Calculations on CGe (Pmm2, no. 25) with LDA yield a computed band gap of 0.00 eV.

With mBEEF, we obtain for InSb₃Se₂Te₄ (R3m, no. 160) (remark: doubtful: it includes the strain energy of another functional's geometry) an energy of formation of -0.19 eV per atom.

With PBEsol, we obtain for V₃N (P6₃22, no. 182) (using the W₃N cell parameters) a density of states within about 0.2 eV of the Fermi level of 1.046 states/eV per atom.

Calculations on Pb3Zn2Se5 (R3m) (-1% biaxial strain in the (0001) plane) with rVV10 yield a lowest optical phonon at the zone centre (negative if imaginary) of 18.74 cm⁻¹.

Calculations on NaAlS₂ (I4̄2d, no. 122) (using the AgAlS₂ cell parameters) with LDA yield a computed smallest direct gap of 3.820 eV.

Calculations on Zr₂Si (I4/mcm, no. 140) with HISS (remark: without LO-TO splitting) yield a top optical phonon of 348 cm⁻¹.

Calculations on W3Mo5 (P-4m2) (on the lattice of Ta3Mo5) with PBEsol yield a resistivity at 300 K of 7.6 μΩ cm.

Calculations on HfTi₄Mn (C2/m, no. 12) with HSE06 yield a bulk modulus of 135 GPa.

With HSE06, we obtain for ordered Cd₀.₇₅Hg₀.₂₅O (Pm3̄m, no. 221) a computed band gap of 0.00 eV.

Calculations on Ba₂Au₃Si (Pmm2, no. 25) with HSE06 yield an energy of formation of -0.63 eV per atom.

Calculations on NbCo₂Ti (Fm3̄m, no. 225) with PBEsol yield a lowest optical phonon at the zone centre (negative if imaginary) of 172.7 cm⁻¹.

Calculations on Ba₂V₃O₉ (P2₁, no. 4) (biaxially strained by -0.5% in the (001) plane) with r²SCAN yield a lattice constant a of 8.273 Å, a lattice constant b of 5.867 Å, a lattice constant c of 9.366 Å, a density of 4.579 g/cm³, a mean distance to the nearest neighbour of 1.834 Å and a shortest distance from Ba to its first shell of neighbours of 2.619 Å. When Ba2V3O9 (P21) is measured, a = 8.117, b = 5.97, c = 9.29 Å (single crystal, single-crystal diffraction, on the paper's own axes).